Simulation summary

| Crystal | Space group | Case | Theory | Remark | Result | lab value |
|---|---|---|---|---|---|---|
| B2 AlNi | Pm-3m | - | DFT (PBE) | - | volume per atom 12 Å^3/atom | volume = 11.96 Å³/atom (diffraction) |
| trigonal MoWSe4 | P-3m1 | neutral Se antisite on the Mo site (SeMo), simulation box of 36 atoms | PBE+D3(BJ) | - | average outward relaxation of the first-neighbor shell around the defect 0.152 Å; maximum displacement of a host atom from its unrelaxed position 0.201 Å | - |
| hexagonal IrRu | P-6m2 | (11-20) surface, 5.4 Å slab | BLYP | doubtful: it includes the strain energy of another functional's geometry | surface formation energy 2.4 J/m² | - |
| coesite (SiO2) | - | Al dopant on a Si site (AlSi) (site 2 of 2), 1 out of 8 | DFT (PBE) | - | total spin magnetic moment of the cell 1 μB; highest spin moment of any atom 0.180 μB | - |
| tetragonal Ga2Zr3 | P4/mbm | (100) surface, 3.7 Å slab | DFT (PBE) | - | DOS near E_F (about ±0.2 eV) 1.675 states/eV per atom | - |
| orthorhombic In5Sb4Bi | Imm2 | (100) surface, 9.3 Å slab | AM05 | doubtful: it includes the strain energy of another functional's geometry | surface formation energy 0.4 J/m² | - |
| Sb2Te3 | Pnma | - | PBE+D3(BJ) | - | hole eff. mass (directional harmonic avg.) 1.187 m0 | Sb2Te3 (trigonal, R-3m): hole mass = 0.34 m_e (density-of-states) |
| GaP | - | (110) surface, 7.8 Å slab | SevenNet-0 (machine-learned potential) | - | surface formation energy 0.7 J/m² | surface energy = 1.5 J/m² (single crystal, (110) face, indentation bend fracture) |
| CaSi | - | (001) thin film, approximately 10 Å thick, with Ba on the outermost Ca sites | DFT (PBE) | - | vacuum work function 2.2 eV | - |
| rhombohedral Ga2NAs | R3m | Si dopant on an As site (SiAs), 1 out of 7 | DFT (PBEsol) | - | unit-cell parameter a 3.541 Å; lattice parameter c 18.21 Å; average nearest-neighbor distance at the 4-coordinate dopant site 2.323 Å; relative variation of the volume per atom -0.960 % | - |
| AlN | - | C dopant on a N site (CN), 1 out of 24 | DFT (PBE) | - | substitution energy 4.6 eV | - |
| rhombohedral SnSi4C3Ge2 | R3m | P dopant on a Ge site (PGe) (site 1 of 2), 1 out of 8 | DFT (PBE) | - | DOS near E_F (about ±0.4 eV) 0.149 states/eV per atom | - |